| Formula | Space group | System | Functional | Remark | Result | experiment |
|---|---|---|---|---|---|---|
| Mo4Cr4CN7 | P3m1, no. 156 | +0.8% biaxial strain in the (0001) plane | PET-MAD-S 1.6 (machine-learned potential) | - | energy relative to the unstrained cell 2.291 meV/atom; mean in-plane stress, positive in tension 5.171 GPa | - |
| ordered WS0.75Se1.25 | P3m1, no. 156 | +3% biaxial strain in the (0001) plane | DFT-PBE | - | theoretical smallest direct gap 0.876 eV | - |
| Pd2Ni2SiGe3 | Pm, no. 6 | -3% biaxial strain in the (001) plane | DFT-PBEsol | - | volume 13.9 Å³/atom | - |
| titanium disilicide | Fm-3m, no. 225 | - | SevenNet-l3i5 (machine-learned potential) | - | lowest optical phonon at the zone centre (negative if imaginary) 264.6 cm⁻¹ | - |
| magnesium metatitanate | Pm-3m, no. 221 | - | DFT-PBE | without LO-TO splitting | highest zone-center phonon frequency 615 cm-1 | MgTiO3 (R-3): highest zone-centre phonon = 714 cm⁻¹ (powder, 293 K, Raman spectroscopy) |
| magnesium orthogermanate | P-3m1, no. 164 | - | PBE+U | - | mean electron effective mass 0.37 m_e | - |
| AlGaO3 | R3c, no. 161 | -2% biaxial strain in the (11-20) plane | DFT-PBEsol | - | strain normal to the (11-20) plane 1.389 % | - |
| strontium hafnate | P4/mbm, no. 127 | - | DFT-PBEsol | - | energy relative to the Cmcm structure 9.78 meV/atom | - |
| vanadium dioxide | I4/mmm, no. 139 | +3% uniaxial strain along [001], other dimensions held | DFT-PBEsol | - | density of states within about 0.4 eV of the Fermi level 0.481 states/eV per atom; spin polarisation near the Fermi level 59.71 %; largest spin moment on one atom 0.736 μB; energy relative to the unstrained cell 8.011 meV/atom; uniaxial stress, positive in tension 3.833 GPa | - |
| InGa2ScN4 | P-42m, no. 111 | +2% uniaxial strain along [100], other dimensions held | MACE-MPA-0 (machine-learned potential) | - | energy relative to the unstrained cell 2.562 meV/atom; uniaxial stress, positive in tension 3.058 GPa | - |
| ordered ZnS0.8Se0.2 | R3m, no. 160 | -2% uniaxial strain along [0001] | DFT-PBEsol | - | lattice constant a 3.845 Å; lattice constant c 46.05 Å; density 4.512 g/cm³; mean distance to the nearest neighbour 2.317 Å; shortest distance from Se to its first shell of neighbours 2.389 Å; longest distance from Se to its first shell of neighbours 2.417 Å | - |
| barium zinc fluoride | Cmc21, no. 36 | +1% uniaxial strain along [100], other dimensions held | HSE06@PBE | - | theoretical band gap 7.10 eV | - |
| erbium orthovanadate | I-4m2, no. 119 | - | DFT-PBE | - | formation energy -2.62 eV/atom | - |
| MnCoVO4 | C2/m, no. 12 | - | PBE+U | - | largest spin moment on one atom 4.630 μB | - |
| Fe7Co4Ni3 | P4/mmm, no. 123 | -2.25% uniaxial strain along [001] | DFT-PBEsol | doubtful | energy relative to the unstrained cell 1.237 meV/atom | - |
| RhCoAl2 | P4/mmm, no. 123 | - | AM05 | - | theoretical band gap 0.00 eV | - |